| Crystal | Space group | measured | Method | Remark | Result |
|---|---|---|---|---|---|
| rhombohedral As | - | bulk modulus 41.2 GPa (single crystal, single-crystal X-ray diffraction in helium at room temperature) | r²SCAN+D4 | - | bulk modulus 40 GPa |
| double perovskite Ba2GdNbO6 | I4/m | static permittivity 40 (Hakki-Coleman resonator) | PBEsol | - | static dielectric constant 50.8 |
| B27 SiTi | - | a = 6.55, b = 3.64, c = 4.99 Å (published cell of synthetic SiTi, on the paper's own axes) | PBE | - | lattice constant a 6.536 Å; lattice constant b 3.645 Å; lattice constant c 5.010 Å |
| CHf2Sn MAX phase | - | - | PBE | - | formation energy -0.75 eV per atom |
| gamma-Ag2WO4 | Fd-3m | Ag2WO4 (phase not stated): formation enthalpy -221.2 kcal/mol (298 K) | PBE+D3 | D3 may have made this false | formation energy -1.22 eV per atom |
| K4Nb6O17 | Pna21 | - | PBE+D3 | - | formation energy -2.59 eV per atom |
| β-Ag2Te | - | a = 8.162, b = 4.467, c = 8.973 Å (monoclinic beta phase, P21/c setting, on the paper's own axes) | PBE+D3 | - | lattice constant a 7.933 Å; lattice constant b 4.399 Å; lattice constant c 9.035 Å; cell angle β 122.96 degrees |
| MoPt | Pmma | a = 4.475, b = 2.729, c = 4.914 Å (on the paper's own axes) | vdW-DF-cx | - | lattice constant a 4.464 Å; lattice constant b 2.725 Å; lattice constant c 4.921 Å |
| CaMn2O4 marokite | - | - | MS2 | - | longitudinal speed of sound 6.83 km/s; transverse speed of sound 3.97 km/s; Debye temperature 588 K |
| Ba2SmInSe5 | Cmc21 | volume 29.67 Å³/atom (153 K, diffraction) | r²SCAN0 | - | volume 30.7 Å³ per atom |
| rock-salt MnO | Fm-3m | band gap 3.7 eV | RPBE | - | theoretical band gap 0.86 eV |
| ISSc | Pmmn | - | revPBE+D3 | it relaxed far from the starting structure | formation energy -1.69 eV per atom |
| otavite (CCdO3) | R-3c | formation enthalpy -750.6 kJ/mol | PET-OMat (a learned potential that was trained on PBE), at its own relaxed structure and not DFT's | - | formation energy -1.34 eV per atom |
| tetragonal BH4K | - | volume 12.01 Å³/atom (diffraction) | optB86b-vdW | - | volume 11.8 Å³ per atom |
| delta3-MoN | - | - | AM05 | - | elastic constant C33 802 GPa; elastic constant C44 292 GPa; elastic constant C66 192 GPa |
| perovskite F3KZn | Pm-3m | volume 13.29 Å³/atom (diffraction) | LAK | - | volume 13.3 Å³ per atom |